{"formula": "La₂NiIr₂ intermetallic", "sg": "No. 71", "xc": "r2SCAN", "E_form [eV atom⁻¹]": -0.62}
{"formula": "Ba₃Sn₅ intermetallic", "sg": "No. 63", "xc": "PBEsol", "E_form [eV atom⁻¹]": -0.68}
{"formula": "MAX-phase Ti₂GaN", "xc": "r2SCAN", "E_form [eV atom⁻¹]": -1.33}
{"formula": "β-Bi₂Ti₄O₁₁", "xc": "r2SCAN", "E_form [eV atom⁻¹]": -2.75}
{"formula": "Ca₁₁(CN₂)₂N₆", "sg": "No. 136", "xc": "r2SCAN", "E_form [eV atom⁻¹]": -0.99}
{"formula": "lanthanum gold oxide (La₄Au₂O)", "sg": "No. 227", "xc": "r2SCAN+rVV10", "E_form [eV atom⁻¹]": -1.37}
{"formula": "Pd₃AuGa₄ intermetallic", "sg": "No. 146", "xc": "r2SCAN", "E_form [eV atom⁻¹]": -0.53}
{"formula": "lanthanum aluminum oxide (LaAlO₃)", "sg": "No. 74", "xc": "r2SCAN", "E_form [eV atom⁻¹]": -3.62, "measured": "LaAlO3 (perovskite, R-3c): formation enthalpy -1801.6 kJ/mol (298 K)"}
{"formula": "ZrCuGeAs", "sg": "No. 129", "xc": "r2SCAN", "E_form [eV atom⁻¹]": -0.66}
{"formula": "HoOF", "sg": "No. 166", "xc": "optB86b-vdW", "E_form [eV atom⁻¹]": -4.09, "measured": "formation enthalpy -1220 kJ/mol (powder, 298 K, oxide melt drop solution calorimetry)"}
{"formula": "NdSeCl", "sg": "No. 14", "xc": "r2SCAN+rVV10", "E_form [eV atom⁻¹]": -2.43}
{"formula": "strontium manganese titanium oxide (Sr₃MnTiO₇)", "sg": "No. 63", "xc": "r2SCAN+U", "E_form [eV atom⁻¹]": -3.05}